We ran r2SCAN on rock-salt SnSe (Fm-3m) (+2.25% biaxial strain in the (111) plane) and found that its volume is 28 Å³/atom. As measured, unstrained SnSe (Fm-3m) has a volume of 27.27 Å³/atom (diffraction). We ran PET-OMAD-S+D3(BJ) (machine-learned potential) on C8H6N2O2S4 (P-1, No. 2) (P = 6 GPa) and found that its volume is 9 Å³/atom. In the lab, C8H6N2O2S4 (P-1) at ambient pressure shows a volume of 12.81 Å³/atom (298 K, diffraction). When C5H5N3O (P-1, No. 2) is calculated with vdW-DF3-opt1, the volume is 9 Å³/atom. Experiment gives it a volume of 9.55 Å³/atom (10 K, diffraction). We ran HSE06 on K2Li2SeTe (P4mm, No. 99) and found that its volume is 27 Å³/atom. We ran MACE-MPA-0+D3(BJ) (machine-learned potential) on Ba2CaB2O6 (R-3m) and found that its volume is 14 Å³/atom. Experiment gives Ba2CaB2O6 (C2/m) a volume of 13.76 Å³/atom (diffraction). When Mg3VRh4 intermetallic (R-3m, No. 166) is calculated with PBEsol, the volume is 14 Å³/atom. When CuCAsS (R3m) is calculated with HSE06, the volume is 22 Å³/atom. When WCrNi intermetallic (Imma, No. 74) (under biaxial strain of -1% in the (010) plane) is calculated with PBEsol, the volume is 12 Å³/atom. We ran SCAN on chalcopyrite copper aluminium diselenide (-0.5% uniaxial strain parallel to [001]) and found that its volume is 21 Å³/atom. In the lab, unstrained CuAlSe2 (I-42d) shows a volume of 21.54 Å³/atom (diffraction). When cadmium zirconate (R-3, No. 148) (P = 6 GPa) is calculated with PET-OMat-S (machine-learned potential), the volume is 13 Å³/atom. When Al2TeS (P4/mmm, No. 123) is calculated with AM05, the volume is 21 Å³/atom. When VCo3 intermetallic (P6_3/mmc, No. 194) (under biaxial strain of -3% in the (10-10) plane) is calculated with r2SCAN+rVV10, the volume is 10 Å³/atom. In experiments on unstrained VCo3 (P6/mmm), the volume is 11.21 Å³/atom (diffraction). When Mg2Hg2Se3S (Pm) is calculated with LDA, the volume is 25 Å³/atom. When Sr2SiCN4 (C2/m) (-1.6% biaxial strain in the (001) plane) is calculated with r2SCAN, the volume is 18 Å³/atom. We ran PBEsol on BaCaNH (P6_3mc, No. 186) and found that its volume is 19 Å³/atom. We ran PBEsol on Ca2Ga2O5 (calcium gallium oxide) (Ima2, No. 46) (-1.2% uniaxial strain parallel to [010]) and found that its volume is 12 Å³/atom.